KNa7Mn2O6 (C2/m) / r2SCAN / largest spin moment on one atom: 4.270 μB
ordered FeHf0.5Ti0.5O3 (R3, #146) / PBE+U / largest spin moment on one atom: 3.681 μB
nickel phosphorus trisulfide (C2/m, #12) / r2SCAN+rVV10 / largest spin moment on one atom: 1.329 μB; vs measured: ordered moment 1.05 μB (for Ni, by neutron diffraction)
VNbO4 (Cmmm) / HSE06 / largest spin moment on one atom: 1.508 μB
Co3AsO7 (R3m, #160) / PBE+U / largest spin moment on one atom: 2.980 μB
KNiZn3F9 (P-6c2, #188) / PBE+U / largest spin moment on one atom: 1.850 μB
BiMnS3 (C2/m, #12), +2.25% biaxial strain in the (010) plane / LDA / largest spin moment on one atom: 2.441 μB
chromium(II) orthosilicate (Fddd, #70), +3% uniaxial strain along [001] / PBE+U / largest spin moment on one atom: 3.644 μB